DFT results

Y₂CoIn [Cmcm] by r²SCAN => V/N 24.1 Å3/atom
scandium(III) telluride [P6₃/mcm] by r2SCAN+rVV10 => V/N 29.8 Å3/atom; vs experiment: Sc2Te3 (Fddd): volume = 29.41 Å³/atom (298 K, diffraction)
Cu₆InO₈ [Fm3̄m] by r²SCAN => shear modulus 41 GPa, Young's modulus 114 GPa
Ta₄Se₉ [Amm2] by r2SCAN+rVV10 => magnetic moment per atom 0.00 μB per atom
AsP [Pnma], (001)-oriented surface by r2SCAN+rVV10 => valence band maximum below the vacuum level 5.11 eV
Ta₂NbOs₂ [I4/mmm], (112)-oriented surface by r²SCAN (remark: perhaps lowered by a distortion) => surface energy σ 2.59 J/m2
Ba₂(AsO₄)Cl [Pbcm] by derived from a search for surface states (r2SCAN) => semi-local surface gap normalised to the bulk value, E_g,surf/E_g,bulk 96 %
ZrTi₂N [Cmmm] by r²SCAN => computed E_g 0.00 eV
CaMnSiH [P4/nmm] by r²SCAN => V/N 15.7 Å3/atom
KBa₃Sr₄Ir₄Ta₄O₂₄ [P4̄3m], species: Ir, start: crystal by r²SCAN (remark: the crystal is unstable) => mean energy to give off all its Ir as a solid 2.18 eV per Ir atom
BBO [Aea2] by HSE => computed smallest valence-to-conduction band separation at the same k-point 6.67 eV
Na₂LiBa₄AgTe₄F₄ [P4̄m2], (112)-oriented surface by r2SCAN+rVV10 => surface energy σ 0.47 J/m2
Ca2Zr3Ge4 [P21/c] by GGA-PBEsol => mean E_vac for a set of vacancies 1.96 eV
AcNi₂As₂ [I4/mmm], (101)-oriented surface, NSP calculation by r²SCAN => workfunction 4.36 eV
Zn₁₉Hf₂₀N₄₀ [Cm], H interstitial (Hᵢ) by r²SCAN => binding energy for single-H insertion 2.28 eV, partial atomic volume of a single added H atom 0.5 Å^3, change in the cell's net magnetic moment due to a single hydrogen interstitial 0.00 Bohr magnetons
HgXe35 [P-6m2], (30-32) surface by r2SCAN+rVV10 => surface energy σ 0.07 J/m2
Zr₅Te₄ [I4/m] by r²SCAN => {001} Wulff area fraction 2 %
IrV₃O₉ [P6̄c2] by r²SCAN => bulk modulus K 51 GPa
CsBaTa₃Ru₈In₂Sn₅ [Pmm2] by r2SCAN+rVV10 => D_calc 8.86 g/cm^3, E_compound − E_competing phases 80 meV/atom, cohesive energy (E_coh) 5.55 eV atom⁻¹, total density of states (TDOS) at E_F 0.22 per eV per atom
Ga₂₄NbB₇N₃₂ [P1] by HSE => ΔH_f -0.53 eV atom⁻¹
Fe₂Pt₅ [C2/c] by r²SCAN => ΔH_f -0.24 eV atom⁻¹
Ge [Cmmm] by r2SCAN+rVV10 => computed E_g 0.00 eV
Zr₃O₃N₂ [P1̄], (001)-oriented surface by r²SCAN => surface energy σ 1.26 J/m2
Mg₇MoInSn₇Sb₁₆ [P1], (101̄)-oriented surface by r2SCAN+rVV10 => surface energy σ 0.51 J/m2